DFT results

LDA gives Si₅Sn (I4̄m2, #119) an average volume per atom of 21 Å³/atom. PBEsol predicts that BiGe₂Sb₃Te₈ (Cm, #8) has an a-axis length of 26.30 Å, a length of lattice vector b of 4.251 Å, a lattice constant c of 7.385 Å, a density of 7.033 g/cc, a ⟨d_NN⟩ of 2.961 Å and a conventional unit cell angle β of 95.39 °. EAM (force field) gives Ni₅Ti (F4̄3m, #216) an average volume per atom of 12 Å³/atom. LDA predicts that AlIn₂N₄Y (Fmm2, #42) has an average volume per atom of 14 Å³/atom. PBE gives marcasite iron disulfide (+1.6% strain along the [001] axis, no transverse cell relaxation) (remark: doubtful) a harmonic mean of the directional hole effective masses of 1.560 m_e. PBE+D3(BJ) predicts that LiSbTe₂ (P3̄m1, #164) has a calculated bandgap energy of 0.6 eV. LDA gives CuO₂Sn (P4/nmm, #129) an electronic density of states near the Fermi level (within about 0.2 eV) of 0.364 states/eV per atom. PBE gives KMoTl2F6 (Fm-3m) an E_f of -2.2 eV atom⁻¹. PBEsol predicts that CdBeSSe (P3m1) (remark: doubtful) has an orientationally averaged electronic relative permittivity ε_r,∞ of 6.732 and a mean long-wavelength refractive index of 2.595. PBEsol gives MgO₆Si₂Zn (R3, #146) (ε_[112̄0] = -1.2%, uniaxial) an a-axis length of 4.752 Å, a lattice constant c of 13.73 Å, a density of 4.526 g/cc, a ⟨d_NN⟩ of 1.810 Å, a shortest Mg–X distance (X in the first shell) of 1.994 Å and a longest Mg bond length in the first coordination shell of 2.193 Å. MACE-MPA-0 (machine-learned potential) gives Pb4Sn3Se7 (R-3m) (remark: without LO-TO splitting) a highest optical phonon frequency at Γ of 164 cm^-1. PBEsol gives theta-tantalum nitride an elastic stiffness coefficient c33 of 858.0 GPa and an elastic stiffness coefficient c44 of 255.3 GPa. GW (G0W0@LDA) predicts that calcium bromide (P3̄m1, #164) has a calculated bandgap energy of 6.7 eV. PBE predicts that MoNTa (P4/nmm, #129) has an average volume per atom of 13 Å³/atom. In experiments on it, the volume is 12.34 Å³/atom (diffraction). rev-vdW-DF2 gives MoPtTe₄ (P6̄m2, #187) (ε_biax = +2% in the (0001) plane) an average volume per atom of 26 Å³/atom. PBE gives O₈TaW₃ (Pmmm, #47) (ε_biax = -0.75% in the (100) plane) a longest W bond length in the first coordination shell of 2.060 Å and an out-of-plane strain ε_⊥ for the (100) orientation of 0.586 %. PBEsol predicts that AsGa₂P (P3m1, #156) (under 3 GPa) has an a-axis length of 3.861 Å, a lattice constant c of 6.374 Å, a density of 4.951 g/cc, a ⟨d_NN⟩ of 2.353 Å, a shortest Ga–X distance (X in the first shell) of 2.336 Å and a longest Ga bond length in the first coordination shell of 2.424 Å. PBE+D3(BJ) gives 1T-platinum diselenide (ε_biax = -0.75% in the (0001) plane) an average volume per atom of 20 Å³/atom. When unstrained PtSe2 (P-3m1) is measured, the volume is 20.18 Å³/atom (diffraction). rev-vdW-DF2 predicts that BrFeInP (P4mm, #99) has an average volume per atom of 22 Å³/atom. PBEsol gives Ge₂NiPd₂Si (P4̄m2, #115) an average volume per atom of 14 Å³/atom. PBE predicts that sphalerite-type cadmium telluride has a calculated bandgap energy of 0.7 eV. In the lab, it shows a band gap of 1.5 eV (sphalerite, at Γ). WC gives Mg₂O₄Zr (Fd3̄m, #227) (remark: without LO-TO splitting) a highest optical phonon frequency at Γ of 759 cm^-1. PBE gives Ga3AlP2As2 (Amm2) (+1.2% uniaxial strain along [010]) an average volume per atom of 22 Å³/atom. MACE-MPA-0+D3(BJ) (machine-learned potential) predicts that GeSi3O8 (C2) (+2% biaxial strain in the (001) plane) has a strain energy per atom of 2.095 meV/atom and an avg. in-plane stress (+ = tension) of 1.120 GPa. PBE predicts that Pt₂Si₃ (P3̄m1, #164) has an electronic density of states near the Fermi level (within about 0.2 eV) of 0.433 states/eV per atom. MACE-MPA-0 (machine-learned potential) gives Na2Li2OSe (R3m) an average volume per atom of 17 Å³/atom. r2SCAN gives C₅Mo₂TaW₂ (P3m1, #156) (under 1.5 GPa) an average volume per atom of 11 Å³/atom. PBEsol predicts that alpha-quartz silica (P3₂21, #154) has an elastic stiffness coefficient c33 of 114.7 GPa, an elastic stiffness coefficient c44 of 47.29 GPa, a VRH Poisson's ratio of 0.159, an isotropic aggregate V_P of 5.586 km s⁻¹, a polycrystalline transverse sound velocity of 3.557 km s⁻¹ and a Debye temperature from elastic constants of 507.2 K. Experiment gives it a C33 of 105.5 GPa (303 K, resonant ultrasound spectroscopy), a C44 of 58.26 GPa (α-quartz), a Poisson's ratio of 0.078 (α-quartz, single crystal, 298 K, adiabatic, isotropic average from single-crystal data), a longitudinal speed of sound of 5900 m/s (quartz), a transverse speed of sound of 4.09 km/s (295 K, Voigt-Reuss-Hill average of measured elastic constants) and a Debye temperature of 560 K (quartz, single crystal, low-temperature limit). PBEsol predicts that CaPd2As2 (I4/mmm) has an a-axis length of 4.280 Å, a lattice constant c of 10.14 Å, a density of 7.197 g/cc, a ⟨d_NN⟩ of 2.640 Å, a shortest Ca–X distance (X in the first shell) of 3.267 Å and a longest Ca bond length in the first coordination shell of 3.318 Å. In experiments on it, a = 4.282, c = 10.088 Å (ThCr2Si2-type, collapsed tetragonal, powder XRD). r2SCAN gives CrLiLuO₄ (P4/nmm, #129) a calculated gap between occupied and unoccupied bands at the sampled k-points (may overestimate the band gap, reported as 0 below 0.1 eV) of 0.00 eV. PET-OMat-S (machine-learned potential) predicts that N₄Ti₂WZr (P3̄m1, #164) has an E_f of -1.2 eV atom⁻¹. PBE predicts that cubic gallium arsenide (-4.5% strain along the [111] axis, no transverse cell relaxation) has a strain energy per atom of 21.18 meV/atom and a uniaxial stress (tension positive) of -6.384 GPa.